Simulation summary

KLaNb₂O₆ in P4/mmm, +1.8% shear strain between [001] and [100] by r²SCAN => density of states within about 0.2 eV of the Fermi energy 0.288 states/eV per atom, strain energy per atom 0.866 meV atom⁻¹, tangential stress 1.196 GPa
ordered Hf₀.₅Zr₀.₅Si in P2₁/c, +3% uniaxial strain along [001], other dimensions held by PBEsol => density of states within about 0.4 eV of the Fermi energy 0.300 states/eV per atom, strain energy per atom 12.67 meV atom⁻¹, σ (uniaxial, tension positive) 7.663 GPa
HfZrTa2O8 in P-4m2 by PBE => volume per atom 11.0 Å3/atom
zinc-blende ZnS, +2% biaxial strain in the (001) plane by HSE06@PBE => theoretical E_gap 3.22 eV; vs experiment: unstrained ZnS (cubic, F-43m): band gap 3.8 eV (single crystal)
Sr₂AlNbO₆ in P4/mmm, on the lattice of Sr2ScNbO6 by PBEsol => average nearest-neighbor distance ⟨dNN⟩ 2.136 Å, mean bond length between the Al site and its 6 nearest neighbours 2.026 Å
α-Ti by PBEsol => single-crystal elastic constant C13 82.89 GPa, single-crystal elastic constant C33 199.6 GPa, single-crystal elastic constant C44 41.48 GPa, intraband plasma frequency ωp (isotropic average) 3.955 eV, basal-plane Drude plasma energy ħω_p 3.919 eV, c-axis Drude plasma frequency 4.025 eV; vs experiment: C13 69 GPa (hcp alpha, single crystal, ultrasonic), C33 181 GPa (hcp), C44 46 GPa (hexagonal, single crystal), plasma energy 2.52 eV (Drude fit by eye to infrared optical constants)
Cd₃SeTe₂ in P3m1, at 3 GPa by PET-MAD-S 1.6 (machine-learned potential) => frequency of the lowest Γ-point optical mode (negative values denote imaginary frequencies) 23.06 1/cm
Ba₃ZrTi₂O₉ in Pmm2, at 16 GPa by GLLB-SC => conduction-band effective mass 0.92 m0
PtP₂SnSe₆ in C2, +1% uniaxial strain along [001], other dimensions held by HSE06@PBE => theoretical minimum direct band gap 1.336 eV
Fe₂AlB₂ in Cmmm, +0.8% biaxial strain in the (001) plane by MACE-MPA-0 (machine-learned potential) => strain energy per atom 1.419 meV atom⁻¹, mean in-plane stress σ∥ (positive = tensile) 3.211 GPa
K₄Cd₂CS₂ in P4/mmm, at 1.5 GPa by r2SCAN+D4 => theoretical E_gap 0.00 eV
rhombohedral Cr₂Se₃ in R3̄, +2.4% biaxial strain in the (0001) plane by r²SCAN => theoretical E_gap 0.00 eV
ScInGaAlN4 in P1, P1 order with 67% unlike pairs by PBE => configurational energy (Pm ordering taken as zero) -3.897 meV atom⁻¹
TlGaNP in R3m, at 3 GPa by PBEsol => volume per atom 16.9 Å3/atom
Dion–Jacobson layered perovskite CsLaNb₂O₇ by RPBE => conduction-band effective mass 0.51 m0
lacunar spinel Mo₄GaSe₈ by r²SCAN => maximum local spin moment 0.186 Bohr magnetons
Hg4Zn4S7Se in P3m1, -3% uniaxial strain along [0001] by PBE => frequency of the lowest Γ-point optical mode (negative values denote imaginary frequencies) 16.62 1/cm
Ru₇Si₄ in P6̄m2 by MACE-MPA-0 (machine-learned potential) (remark: without LO-TO splitting) => ω_max(Γ) 409 1/cm
ordered Sn₀.₇₅Si₀.₂₅O₂ in R3̄, +3% uniaxial strain along [11-20] by vdW-DF-cx => strain energy per atom 8.265 meV atom⁻¹, σ (uniaxial, tension positive) 8.226 GPa
FePt₂Ni in P2/m by PET-OMat-S (machine-learned potential) (remark: without LO-TO splitting) => ω_max(Γ) 240 1/cm
ordered In₀.₅Al₀.₅ in Pm3̄m, on the lattice of InSn by PBEsol => average nearest-neighbor distance ⟨dNN⟩ 3.229 Å, mean bond length between the Al site and its 8 nearest neighbours 3.229 Å
SnO in P6₃mc by r2SCAN+rVV10 => volume per atom 19.7 Å3/atom; vs experiment: SnO (P4/nmm): volume 18.13 Å³/atom (296 K, diffraction)
γ-CuI by GW (G0W0 from PBE) => theoretical minimum direct band gap 1.876 eV; vs experiment: band gap 3.1 eV (γ, direct)
β-Si₃N₄, at 4 GPa by HSE06@PBE => theoretical E_gap 5.78 eV; vs experiment: Si3N4 (amorphous) at ambient pressure: band gap 5.0 eV (298 K)
GeSi11 in P3m1, on the lattice of SnSi11 by PBEsol => compression modulus 77 GPa
ordered Ga₀.₂₅Al₀.₇₅N in P3m1 by PBEsol => volume per atom 10.7 Å3/atom
Se in P3121, +4.5% shear strain between [11-20] and [1-100] by PET-OMat-S+D3(BJ) (machine-learned potential) => strain energy per atom 1.875 meV atom⁻¹, tangential stress 0.528 GPa
SiO₂ in C2/c, -1.5% biaxial strain in the (001) plane by PBE+D3 => volume per atom 13.8 Å3/atom; vs experiment: unstrained SiO2 (C2/c): volume 17.22 Å³/atom (diffraction)
ordered Ti₁.₅Hf₁.₅N₄ in Imm2 by PBE => ρ_calc 7.658 g/cm^3, average nearest-neighbor distance ⟨dNN⟩ 2.001 Å, lattice parameter along the a axis 6.126 Å, lattice parameter b 6.336 Å, unit-cell edge length c 8.839 Å, Ti-site bond distance averaged over the first neighbor shell 2.080 Å
ordered AlP₀.₂₅As₀.₇₅ in Amm2 by PBEsol (remark: without LO-TO splitting) => ω_max(Γ) 400 1/cm
WSnS2Se2 in P-6m2 by PBE+D3(BJ) => enthalpy of formation -0.35 eV atom⁻¹
ordered CdTe₀.₅Se₀.₅ in P4mm by vdW-DF-cx (remark: doubtful) => density of states within about 0.4 eV of the Fermi energy 0.296 states/eV per atom